First-principles data

mBJ run on HgZn3S3Se [P3m1], under uniaxial strain of +3% in the [1-100] direction finished: calculated min. direct gap = 2.068 eV
LDA run on cubic strontium fluoride, (110) in-plane biaxial strain of +2%, no out-of-plane cell relaxation finished: min. optical phonon freq. at Γ (imag. as negative) = 208.1 1/cm
r²SCAN run on Ti2PtPdSi4 [Pm] finished: near-Fermi-level density of states (DOS, window half-width ≈ 0.2 eV) = 0.381 states/eV per atom
MACE-MPA-0 (machine-learned potential) run on LiSbTe2 [P-3m1] (remark: without LO-TO splitting) finished: top zone-centre optical mode = 199 1/cm
SCAN run on Bi2FeAlO6 [R3], applied [1-100]–[0001] shear of +4.5% finished: largest atomic spin magnetic moment = 4.103 μ_B
PBE0@PBE run on SrPbAsI [Pmm2] finished: calculated min. direct gap = 2.378 eV
MACE-MPA-0 (machine-learned potential) run on Li2Ag3 [I4/mmm] finished: min. optical phonon freq. at Γ (imag. as negative) = 72.72 1/cm
RPBE run on Ti4Co7Ge6 [Im-3m], under uniaxial strain of +2% in the [111] direction finished: volume = 13.7 Å³/atom
GFN1-xTB (tight binding) run on boron phosphide (BP) [P-6m2], under biaxial strain of -1% in the (0001) plane finished: min. optical phonon freq. at Γ (imag. as negative) = -280.4 1/cm
GGA-PBE run on Si7C6Ge [Imm2] finished: first-shell C bond distance (max.) = 1.993 angstrom
GGA-PBEsol run on Co4GeSi3 [R3], under biaxial strain of -1% in the (0001) plane finished: volume = 10.8 Å³/atom
GGA-PBE run on La4InSnSi4 [P4/m] finished: near-Fermi-level density of states (DOS, window half-width ≈ 0.2 eV) = 0.458 states/eV per atom
rev-vdW-DF2 run on In2SbF [P-6m2], 4 GPa finished: (V − V0)/V0 = -11.43 %
GGA-PBE run on HfTi3O8 [C2/m], under uniaxial strain of -1.6% in the [001] direction finished: first-shell Ti bond distance (max.) = 2.036 angstrom, ⟨ε⊥⟩ = 0.571 %
GGA-PBE run on SrAgSeBr [P4/nmm] finished: volume = 26.8 Å³/atom
RPBE run on CrGaS2Br2, nanosheet finished: electron affinity χ = 5.73 eV
GGA-PBEsol run on reidite (zirconium orthosilicate) [I41/a] finished: a-axis length = 4.739 angstrom, c lattice constant = 10.46 angstrom, mass density = 5.181 g/cm3, mean nearest-neighbour distance = 1.740 angstrom, shortest O–neighbor distance in the first coordination shell = 1.660 angstrom, first-shell O bond distance (max.) = 1.660 angstrom [experiment: a = 4.738, c = 10.506 Å, density 5.16 g/cm³ (reidite, scheelite type)]
GGA-PBE run on diamond-structure metallic lead (remark: without LO-TO splitting) finished: top zone-centre optical mode = 105 1/cm
r²SCAN run on SiTiN2 [R-3m], 15 GPa finished: near-Fermi-level density of states (DOS, window half-width ≈ 0.2 eV) = 0.140 states/eV per atom
AM05 run on TiSF2 [P4/mmm] finished: volume = 17.6 Å³/atom
GGA-PBE run on Dy2CoGa8 [P4/mmm] finished: a-axis length = 4.239 angstrom, c lattice constant = 11.13 angstrom [experiment: a = 4.222, c = 10.99 Å (Ho2CoGa8 type)]
EAM (force field) run on Fe2CoPdNi4 [C2/m], under uniaxial strain of +1.5% in the [010] direction finished: energy difference ΔE with respect to the unstrained lattice = 0.672 meV atom⁻¹, uniaxial normal stress (compression negative) = 1.266 GPa
GGA-PBE run on HfVSe2Te2, nanosheet, -1% uniaxial strain along the shortest lattice vector finished: near-Fermi-level density of states (DOS, window half-width ≈ 0.2 eV) = 0.492 states/eV per atom, spin polarization near the Fermi level = 66.32 %, largest atomic spin magnetic moment = 1.410 μ_B, energy difference ΔE with respect to the unstrained lattice = 0.606 meV atom⁻¹, uniaxial stress as force per unit width (positive for tension) = -0.483 N/m
LDA run on W2MoC2Si [Amm2], applied [001]–[010] shear of +6.75% finished: near-Fermi-level density of states (DOS, window half-width ≈ 0.2 eV) = 0.426 states/eV per atom, energy difference ΔE with respect to the unstrained lattice = 7.957 meV atom⁻¹, shearing stress (τ) = 3.591 GPa